K4Cl3Br (Pmmm) (-1.2% biaxial strain in the (010) plane) was studied in PET-MAD-S 1.6 (machine-learned potential), where its V/N equals 27.6 Å3/atom.

Within GGA-PBE, Ti2NBr (Pmm2) is found to have a V/N of 14.3 Å3/atom.

Ga7P3Sb4 (R3m) (+1% uniaxial strain along [0001]) was studied in BLYP+D3(BJ), where its V/N equals 25.6 Å3/atom.

ordered In0.75Al0.25P (Pm) was studied in PET-OMat-S+D3(BJ) (machine-learned potential), where its V/N equals 24.1 Å3/atom.

Within SevenNet-0 (machine-learned potential), Hf4PtZn (C2/m) is found to have a V/N of 19.7 Å3/atom.

ilmenite-type ZnGeO3 (R-3) (-1% biaxial strain in the (10-10) plane) was studied in PET-OMAD-S (machine-learned potential), where its V/N equals 9.8 Å3/atom.

Within GGA-PBEsol, CaCo2Se4 (Fd-3m) is found to have a V/N of 20.7 Å3/atom.

Within PBE+D3(BJ), ordered ScTe0.5Se0.5 (P3m1) (-1.5% uniaxial strain along [1-100]) is found to have a V/N of 23.7 Å3/atom.

platinum sulfide (Pt5S4) (P2_1/c) was studied in GGA-PBEsol, where its V/N equals 16.5 Å3/atom.

CsRbSnF6 (P3m1) was studied in PET-MAD-S 1.6 (machine-learned potential), where its V/N equals 18.1 Å3/atom.

C (R-3m) (-1.2% biaxial strain in the (0001) plane) was studied in rev-vdW-DF2, where its V/N equals 8.8 Å3/atom. Measurements on unstrained C (Fd-3m) find a volume of 5.67 Å³/atom (diffraction).

Within GGA-PBE, zeta-Mn2N (+1.2% uniaxial strain along [001]) is found to have a V/N of 9.8 Å3/atom.